Calculated properties

At the r2SCAN level, Cu1 Ni1 Pt1 [I4mm] shows an energy of formation of -0.05 eV per atom.

At the r2SCAN level, Cr3 Sb1 [Pm-3n] shows a volume of 17.1 Å³ per atom.

According to the relaxation of a second structure type (r2SCAN), Ga2GeSb [I-42d] has a calculated change of the functional's gap to the α-NaFeO2-type form of 0.00 eV and a change of volume to the α-NaFeO2-type form of -17.7 %.

According to r2SCAN, KRuO3 [R-3] has a volume of 14.6 Å³ per atom.

At the r2SCAN+rVV10 level, F1 Te1 V1 [P4<sub>2</sub>/mmc] shows a net moment of 0.67 μB per atom.

According to r2SCAN, As4 Cs1 Sr4 Y1 [P2/m] has a volume of 36.6 Å³ per atom.

At the r2SCAN+U level, Ba2 Ni1 O5 Pd1 [P1] shows an energy of formation of -1.85 eV per atom.

At the r2SCAN level, Al2 Mg2 O5 [C2/m] shows an energy of formation of -3.16 eV per atom.

According to r2SCAN+U, CuGaVO5 [Pnma] has a largest altermagnetic splitting of 0.10 eV, a mean altermagnetic splitting of 0.009 eV and a lead of the best altermagnetic order over the best other of 0.6 meV per magnetic atom.

According to r2SCAN, Mo4 U1 Zr1 [R3m] has a calculated band gap of 0.00 eV.

At the r2SCAN level, Ge1 H3 N2 Na1 O3 Rb4 [P-1] shows an energy of formation of -1.04 eV per atom.

At the r2SCAN level, Fe5 Ga2 Mn1 N8 [P-42m] shows a largest atomic moment of 3.29 μB, a magnetisation of 0.07 T, a size of the spin polarisation at Fermi level of 100 % and a lead of parallel spins over the best other order of -517.4 meV per magnetic atom.

According to r2SCAN+rVV10, Au1 Bi1 Cd1 Sn1 Sr2 [P3m1] has a volume of 28.3 Å³ per atom.

At the r2SCAN+rVV10 level, Ag3 Ga1 O5 Sn1 [P-1] shows a net moment of 0.00 μB per atom.

At the r2SCAN level, Rb3 Si1 Te3 [C2/m] shows a bulk modulus of 15 GPa.

According to r2SCAN, Al1 O4 P1 [Pnma] has an electronic permittivity by r2SCAN of 1.93. In the lab, Al1 O4 P1 (P3221) shows an electronic permittivity of 2.32 (in the basal plane, optical value quoted from Weber's handbook).